Computed values

half-Heusler MgNiSb
functional: DFT-LDA
average DOS within approximately ±0.2 eV of the Fermi level: 0.452 states/eV per atom
mean carrier speed at the Fermi energy: 7.114 10⁵ m/s
G_H: 52.23 GPa
VRH-averaged elastic modulus E: 133.6 GPa
elastic stiffness coefficient c11: 172.2 GPa
elastic stiffness coefficient c12: 64.70 GPa

body-centered cubic sodium
functional: GGA-PBE
bulk modulus K: 8 GPa
lab value: bulk modulus = 6.8 GPa (bcc, 298 K)

Pt2Sc in Fd-3m, on the lattice of ScNi2
functional: GGA-PBEsol
average DOS within approximately ±0.2 eV of the Fermi level: 0.748 states/eV per atom

Al2As3Ga in I-4m2
functional: PET-OMAD-S+D3(BJ) (machine-learned potential)
atomic volume: 22.2 Å³/atom

Mo2PtW in P4/mmm
functional: PET-OMat-S (machine-learned potential)
remark: without LO-TO splitting
highest-frequency Γ mode without LO–TO splitting: 212 1/cm

anatase TiO2 in I41/amd, at 3 GPa
functional: DFT-LDA
remark: without LO-TO splitting
highest-frequency Γ mode without LO–TO splitting: 659 1/cm
lab value: TiO2 (anatase, I41/amd) at ambient pressure: highest zone-centre phonon = 639 cm⁻¹ (powder, Raman)

CuGaS2 in P3m1
functional: GGA-PBEsol
remark: without LO-TO splitting
highest-frequency Γ mode without LO–TO splitting: 385 1/cm
lab value: CuGaS2 (chalcopyrite, I-42d): highest zone-centre phonon = 372 cm⁻¹ (Raman spectroscopy)

KF (potassium fluoride) in Fm-3m, at 10 GPa
functional: AM05
theoretical E_g^dir: 7.278 eV
lab value: KF (NaCl structure, Fm-3m) at ambient pressure: band gap = 11.0 eV (approximate value)

β-lithium nitride in P63/mmc, -3% uniaxial strain along [1-100]
functional: PBE+D4
atomic volume: 8.3 Å³/atom
lab value: unstrained Li3N (P6/mmm): volume = 11.36 Å³/atom (diffraction)

Li3As (lithium arsenide) in Fm-3m
functional: rSCAN
directional harmonic mean hole mass ⟨1/m_h*⟩⁻¹: 0.363 m₀

scheelite-type strontium molybdate
functional: GGA-PBEsol
bulk modulus K: 72 GPa
lab value: bulk modulus = 71 GPa (scheelite, powder, 300 K, high-pressure x-ray diffraction)

BGeLiO4 in I-4, +0.8% biaxial strain in the (001) plane
functional: HSE06@PBE
theoretical band gap: 6.65 eV

α-rhombohedral boron, -3% biaxial strain in the (0001) plane
functional: vdW-DF2
directional harmonic mean hole mass ⟨1/m_h*⟩⁻¹: 0.268 m₀
lab value: unstrained B (β-rhombohedral, R-3m): hole mass = 1.8 m_e

CaSTe4 in Cmcm
functional: r²SCAN
atomic volume: 36.9 Å³/atom

GaBPSb in P3m1
functional: GGA-PBEsol
bulk modulus K: 92 GPa

Cd2BeSe3 in I-4m2
functional: GGA-PBEsol
crystal density: 5.423 g/cm^3
average nearest-neighbor distance: 2.455 angstrom
a: 4.012 angstrom
c: 17.91 angstrom
⟨d_NN⟩ (Be site, 4-fold coordination): 2.303 angstrom